Simulation summary

Calculations on AsCd₂P₃Sn₂ (space group C2, monoclinic) with r2SCAN+rVV10 yield a bulk modulus B of 65 GPa.
With DFT (PBEsol), we obtain for a (101) slab of trinickel boride (Ni₃B) (space group Pnma, orthorhombic) (spin-paired calculation) an E_vac − EF of 4.84 eV.
With r2SCAN meta-GGA, we obtain for DyO₂Rb (space group R3̄m, rhombohedral) (remark: 4f moments left out) a total magnetic moment per atom of 0.00 μB per atom.
With the study of doping limits (r2SCAN, against HSE06's band edges), we obtain for Ag2ZnIn2S5 (space group Cm) an n-type pinning energy below the CBM of 0.147 eV.
Calculations on interstitial Li in Ba3CaRu2O9 (space group P63/mmc) with r2SCAN meta-GGA yield a binding energy for single-Li insertion of 1.09 eV, a voltage for inserting one lithium atom of 1.09 V, a lattice volume expansion due to a single lithium interstitial of 6.3 Å^3 and a Li-induced change in net cell magnetic moment (one atom added) of 1 Bohr magnetons.
Calculations on HfNi₂Si (space group Pnma, orthorhombic) with r2SCAN meta-GGA yield a formation energy of -0.77 eV atom⁻¹.
With r2SCAN meta-GGA, we obtain for WO3 (space group Pm-3m) (no spin) an average volume per atom of 13.7 Å^3/atom. In the lab, WO3 (P21/c) shows a volume of 13.24 Å³/atom (diffraction).
Calculations on Ga₂PSb (space group I4̄2d, tetragonal) with r2SCAN meta-GGA yield a crystallographic density Dx of 5.03 g/cm3, a decomposition energy ΔEd (compound minus competing phases) of 37 meV/atom and an atomisation energy per atom of 3.25 eV atom⁻¹.
Calculations on barium zincate (BaZnO₂) (space group P3₁21, trigonal) with r2SCAN meta-GGA yield an ε∞ (polaron model input) of 3.87, a static dielectric constant used in the polaron calculation of 13.6 and an average energy of the polar LO modes of 51 meV.
With r2SCAN meta-GGA, we obtain for AsHgLiO₄ (space group Cmcm, orthorhombic) an average volume per atom of 12.5 Å^3/atom.
With r2SCAN meta-GGA, we obtain for AcAu₃Ge (space group I4mm, tetragonal) a formation energy of -0.65 eV atom⁻¹.
With HSE06 hybrid DFT, we obtain for InS₆Sm₃ (space group Cmc2₁, orthorhombic) (remark: 4f levels left out) a computed band gap of 3.01 eV.
With r2SCAN+rVV10, we obtain for a (301) slab of Cu₈Ga (space group I4/mmm, tetragonal) an E_vac − EF of 4.95 eV.
Calculations on a (111) slab of Si₂Y₃ (space group P4/mbm, tetragonal) with r2SCAN meta-GGA yield a specific surface energy of 1.26 J/m².
Calculations on a (101̄4) slab of KS₂Zr (space group R3̄m, rhombohedral) with r2SCAN+rVV10 yield an E_vac − EF of 2.75 eV.
With r2SCAN+rVV10, we obtain for the (11-22) surface of LuPt2Cu3 (space group P6/mmm) an E_vac − EF of 4.38 eV.
With r2SCAN+rVV10, we obtain for Cd₂S₃Zn (space group Imm2, orthorhombic) a formation energy of -0.84 eV atom⁻¹.
With r2SCAN meta-GGA, we obtain for Mg₃MoN₄ (space group Pmn2₁, orthorhombic) a G of 60 GPa and an elastic modulus of 155 GPa.
With r2SCAN meta-GGA, we obtain for Ga₂Hf₃Ta (space group Fmm2, orthorhombic) (remark: −3.06 eV on another face) a r2SCAN-calculated nitrogen adsorption energy ΔE_N of -3.61 eV.
Calculations on arsenic triacetate (C₆H₉AsO₆) (space group R3c, rhombohedral) with r2SCAN meta-GGA yield a bulk modulus B of 7 GPa.
With r2SCAN meta-GGA, we obtain for a (112̄3) slab of La₃O₃Se (space group R3̄, rhombohedral) a r2SCAN E_ads(H₂, molecular) of -0.07 eV.
With HSE06 hybrid DFT, we obtain for neodymium oxysulfide (Nd₂O₂S) (space group P3̄m1, trigonal) a formation energy of -3.24 eV atom⁻¹. In experiments on Nd2O2S (P-3m1), the formation enthalpy is -1734 kJ/mol (powder, average of compiled experimental values).
With r2SCAN meta-GGA, we obtain for Pt2Bi3 (space group P63/mmc) a G of 22 GPa and an elastic modulus of 63 GPa.
With the study of a defect (r2SCAN, against HSE06's band edges), we obtain for interstitial Ni in fergusonite LuNbO4 (space group C2/c) an E_form (mid-gap Fermi level, growth conditions favoring the defect) of 1.52 eV and an interstitial formation energy at mid-gap (elemental reference) of 1.52 eV.
With DFT (PBEsol), we obtain for Ba2CdSe3 (space group Pnma) a G of 22 GPa and an elastic modulus of 55 GPa.
With an estimate of Ce³⁺'s light (r2SCAN+U ΔSCF and a learned potential's force constants, scaled to measurement), we obtain for Gd₃O₆Y (space group R3̄, rhombohedral) an estimated Ce³⁺ 5d→4f emission energy of 2.86 eV.
Calculations on HfO₆Si₂ (space group C2/c, monoclinic) with G0W0 with the Bethe-Salpeter equation (from r2SCAN) yield a computed optical bandgap at the G0W0/BSE level of 7.30 eV, a G0W0-BSE energy of the first direct exciton of 7.34 eV and a computed Eb of the optical-gap exciton of 1.68 eV.
With r2SCAN meta-GGA, we obtain for the neutral palladium vacancy (V_Pd) in Fe₃Pd (space group Fm3̄m, cubic) a M_tot(with vacancy) − M_tot(pristine) of -2.57 Bohr magnetons.
Calculations on FNbO₄Zr (space group Cc, monoclinic) with r2SCAN meta-GGA yield a crystallographic density Dx of 4.92 g/cm3, a decomposition energy ΔEd (compound minus competing phases) of 99 meV/atom and an atomisation energy per atom of 6.74 eV atom⁻¹.
Calculations on a (0001) slab of gallium germanium telluride (GaGeTe) (space group R3̄m, rhombohedral) with r2SCAN+rVV10 yield a specific surface energy of 0.13 J/m².
Calculations on Ba6ThO8 (space group Fm-3m) with HSE06 hybrid DFT yield a total magnetic moment per atom of 0.00 μB per atom.
With r2SCAN meta-GGA, we obtain for a (0001) slab of Pb₃TeZr₅ (space group P6₃/mcm, hexagonal) an E_vac − EF of 3.65 eV.